Calculated properties

AgC4N3 (silver tricyanomethanide) (Ima2) was studied in r²SCAN+D3(BJ)-ATM, where its calculated width of the largest electronic gap close to EF equals 3.720 eV and its calculated HOMO-LUMO gap equals 3.720 eV.
Within DD-r²SCANH, Pb substituting for Si in tetragonal SiS2 (I-42d) (25% Pb) is found to have a calculated width of the largest electronic gap close to EF of 2.972 eV and a calculated HOMO-LUMO gap of 2.972 eV.
Within r²SCANh, BiSb3Se4Te2 (Cm) is found to have a calculated width of the largest electronic gap close to EF of 0.789 eV and a calculated HOMO-LUMO gap of 0.789 eV.
Within HSE06, As substituting for S in RbAuZnS2 (C2/m) (1 in 12) is found to have a calculated width of the largest electronic gap close to EF of 2.294 eV and a calculated HOMO-LUMO gap of 0.000 eV.
Within HSE12, a F dopant on a S site in a sheet of ordered InTe0.5S0.5 (on 1 of 9 sublattice sites) is found to have a calculated width of the largest electronic gap close to EF of 1.105 eV, a net spin magnetisation per cell of 1 μ_B and a largest atomic spin magnetic moment of 0.039 μ_B.
Within HSE12, a Fe dopant on a Ru site in Ba3Ru2NiO9 (P-3m1) (on 1 of 4 sublattice sites) (remark: not the ground state) is found to have a calculated width of the largest electronic gap close to EF of 0.684 eV, a calculated HOMO-LUMO gap of 0.684 eV, a net spin magnetisation per cell of 16 μ_B and a largest atomic spin magnetic moment of 3.270 μ_B.
SnSb2Te4 (R-3m) was studied in revPBE0, where its calculated width of the largest electronic gap close to EF equals 1.066 eV and its calculated HOMO-LUMO gap equals 1.066 eV.
Within HLE16, NaMoTl2F6 (Fm-3m) is found to have a calculated width of the largest electronic gap close to EF of 2.958 eV and a calculated HOMO-LUMO gap of 2.958 eV.
Measurements on Sr2TiO4 (I4/mmm) find a band gap of 3.33 eV (Ruddlesden-Popper n=1 layered perovskite, tetragonal, powder, UV-Vis diffuse reflectance). Within vdW-DF3-opt1, Ruddlesden-Popper strontium orthotitanate is found to have a calculated width of the largest electronic gap close to EF of 2.062 eV and a calculated HOMO-LUMO gap of 2.062 eV.
A Sb dopant on a Se site (site 3 of 3) in Cd5ZnS3Se3 (R3) (on 1 of 12 sublattice sites) was studied in HSE06, where its calculated width of the largest electronic gap close to EF equals 0.583 eV, its net spin magnetisation per cell equals 1 μ_B and its largest atomic spin magnetic moment equals 0.375 μ_B.
ScAgPtO4 (Imma) was studied in Hartree-Fock+SOC, where its calculated width of the largest electronic gap close to EF equals 10.90 eV and its calculated HOMO-LUMO gap equals 10.90 eV.
Experimentally, MoS1.5Se0.5 (alloy, P63/mmc) has an optical gap of 1.79 eV (1 layer, photoluminescence). A neutral Mo vacancy defect (site 1 of 4) in ordered MoS1.5Se0.5 (R3m) (simulation box of 36 atoms) was studied in TASK, where its calculated width of the largest electronic gap close to EF equals 0.605 eV and its calculated HOMO-LUMO gap equals 0.605 eV.
Experiment gives GaS (3-layer polytype, R-3m) a band gap of 2.55 eV (film, room-temperature photoluminescence). GaS (gallium(II) sulfide) (R-3m) was studied in DD-r²SCANH, where its calculated width of the largest electronic gap close to EF equals 2.868 eV and its calculated HOMO-LUMO gap equals 2.868 eV.
Within LDA, O substituting for F in TlMnAlF6 (P312) (1 in 18) (remark: doubtful) is found to have a calculated width of the largest electronic gap close to EF of 0.953 eV.
Within PBEsol, a Ge dopant on a Si site (site 1 of 4) in ordered Sn0.2Si0.8C (Cm) (on 1 of 12 sublattice sites) is found to have a calculated width of the largest electronic gap close to EF of 1.010 eV and a calculated HOMO-LUMO gap of 1.010 eV.
SrCu2B2O6 (I4/mcm) was studied in HSE06 (remark: not the ground state; doubtful), where its calculated width of the largest electronic gap close to EF equals 3.357 eV.